Calculated properties

compound, space group, system, functional, result, observed
KNbO₃, "P4mm, tetragonal", -, TPSSh, calculated Eg^dir 3.329 eV, -
OTiY₃, "Pm3̄m, cubic", -, DFT (PBEsol), electronic density of states near the Fermi level (within about 0.2 eV) 1.276 states/eV per atom; spin polarization around the Fermi energy 7.72 %; G_Hill 41.84 GPa; Young's modulus (Voigt–Reuss–Hill average) 105.0 GPa; stiffness matrix element C11 107.3 GPa; stiffness matrix element C12 53.29 GPa, -
HfO₈TiZr₂, "Cmm2, orthorhombic", -, MACE-MPA-0 (machine-learned potential), mean atomic volume 13 Å^3/atom, -
Ir₅Pt₃, "P4/mmm, tetragonal", -, DFT (PBEsol), bulk modulus K 343 GPa, -
HfAgZn2, Fm-3m, -, mBEEF, formation energy -0.1 eV atom⁻¹, -
FrLaO2, P63/mmc, -, hybrid DFT (HSE06), a-axis lattice constant 3.785 angstrom; lattice constant c 14.02 angstrom; ρ_calc 7.522 g/cm^3; mean nearest-neighbor separation 2.657 angstrom, -
ordered GaP₀.₄Sb₀.₆, "Imm2, orthorhombic", -, DFT (r2SCAN), formation energy -0.3 eV atom⁻¹, -
Si₅Sn, "I4̄m2, tetragonal", under an applied pressure of 1.5 GPa, hybrid DFT (HSE06), calculated Eg^dir 0.922 eV, -
Ir₂Mg₂P, "P4/mbm, tetragonal", -, PET-OMat-S (machine-learned potential), lowest zone-centre optic mode frequency (negative when imaginary) -159.3 1/cm, -
Cl₆Cs₂Zr, "P3̄m1, trigonal", uniaxially strained by +1.5% along [11̄00], PET-OMAD-S (machine-learned potential), mean atomic volume 30 Å^3/atom, unstrained Cl6Cs2Zr (Fm-3m): volume 31.50 Å³/atom (diffraction)
Y2TiMoO8, I-4, -, r2SCAN-L, mean atomic volume 12 Å^3/atom, -
K₂LiNaS₂, "P4̄m2, tetragonal", -, DFT (LDA), formation energy -1.3 eV atom⁻¹, -